{"compound": "Zr2CuP2", "space_group": "P63/mmc, No. 194", "method": "MS2", "density of states within about 0.4 eV of the Fermi level [states/eV per atom]": 0.448}
{"compound": "Mg2LiY", "space_group": "P4/mmm, No. 123", "system": "(1+1) SL", "method": "HSE06", "formation energy [eV per atom]": -0.07}
{"compound": "Te2As2S", "system": "two-dimensional (2D) nanosheet", "method": "v2-sregTM", "calculated smallest direct gap [eV]": 1.211}
{"compound": "TiSnSe2S2", "space_group": "Cm, No. 8", "system": "(1+1) SL", "method": "rev-vdW-DF2", "volume [Å³ per atom]": 23.0}
{"compound": "Mg2YSiGe", "space_group": "Cmme, No. 67", "system": "(2+2) SL", "method": "r²SCAN", "calculated band gap [eV]": 0.00}
{"compound": "ordered Ba0.75Sr0.25CaSi", "space_group": "Pm, No. 6", "method": "GGA-PBEsol", "formation energy [eV per atom]": -0.45}
{"compound": "BiSbTe2Se2", "space_group": "C2/m", "system": "2 + 2 superlattice", "method": "MVS", "hole mass (harmonic mean over directions) [m_e]": 0.218}
{"compound": "ZnSe (zinc monoselenide)", "method": "HSE06", "calculated band gap [eV]": 2.37, "experimental value": "band gap = 2.58 eV (sphalerite, at Γ)"}
{"compound": "ordered Ta0.5Nb0.5MnNi2", "space_group": "P4/nmm, No. 129", "system": "(2+2) SL", "method": "GGA-PBEsol", "calculated band gap [eV]": 0.00}
{"compound": "PbSnSe2", "system": "two-dimensional (2D) nanosheet", "method": "r2SCAN+rVV10", "formation energy [eV per atom]": -0.33}
{"compound": "CoNiCuSn", "space_group": "Pm", "system": "2 + 2 superlattice", "method": "SOGGA", "net magnetic moment [μB per atom]": 0.06}
{"compound": "PdAg2Au2", "space_group": "Pmmm, No. 47", "system": "(1+1) SL", "method": "EAM (force field)", "shear modulus (Hill average) [GPa]": 36.39, "Young's modulus (Hill average) [GPa]": 100.9, "Poisson's ratio (Hill average)": 0.386, "longitudinal speed of sound in a polycrystal [km/s]": 3.668, "transverse speed of sound in a polycrystal [km/s]": 1.582, "elastic Debye temperature [K]": 209.6}
{"compound": "Ni3C (trinickel carbide)", "space_group": "P6322, No. 182", "method": "LDA", "density of states within about 0.4 eV of the Fermi level [states/eV per atom]": 0.652}
{"compound": "NbRuO4", "space_group": "Pmn21", "system": "2 + 2 superlattice", "method": "r²SCAN", "mean distance from Nb to its 6 nearest neighbours [Å]": 2.015}
{"compound": "Nb2Fe", "space_group": "I4/mmm", "method": "HSE06", "density of states within about 0.4 eV of the Fermi level [states/eV per atom]": 0.499, "spin polarisation near the Fermi level [%]": 15.73, "largest spin moment on one atom [μB]": 2.509}
{"compound": "ordered Cs0.5Na0.5ZnAs0.5P0.5", "space_group": "Pm, No. 6", "system": "(2+2) SL", "method": "PET-OMat-S (machine-learned potential)", "bulk modulus [GPa]": 23}
{"compound": "RbTlF2", "space_group": "Pmmn, No. 59", "system": "(2+2) SL", "method": "HSE06", "calculated band gap [eV]": 4.52}
{"compound": "HoCsS2", "space_group": "R-3m, No. 166", "method": "MVS", "remark": "not the ground state", "largest spin moment on one atom [μB]": 3.923}
{"compound": "NiTi", "space_group": "P21/m", "method": "GGA-PBEsol", "formation energy [eV per atom]": -0.41, "experimental value": "NiTi (phase not stated): formation enthalpy = -67.8 kJ/mol"}
{"compound": "YRhIn2", "space_group": "Cmcm, No. 63", "method": "GGA-PBEsol", "volume [Å³ per atom]": 21.0}
{"compound": "cubic barium lead oxide", "space_group": "Pm-3m, No. 221", "method": "HSE06", "calculated band gap [eV]": 0.00}
{"compound": "MoAs (molybdenum monoarsenide)", "space_group": "I41md, No. 109", "method": "vdW-DF3-opt1", "remark": "doubtful: it includes the strain energy of another functional's geometry", "formation energy [eV per atom]": -0.19}
{"compound": "Sr3NBi", "space_group": "P63/mmc, No. 194", "method": "LDA", "remark": "doubtful: the gap is so narrow that the bands may be crossed or inverted", "calculated band gap [eV]": 0.14, "experimental value": "Sr3NBi (Pm-3m): band gap = 0.89 eV (powder, diffuse reflectance)"}
{"compound": "MgY3Al2", "space_group": "P4/mmm, No. 123", "method": "r2SCAN+SOC", "volume [Å³ per atom]": 24.7}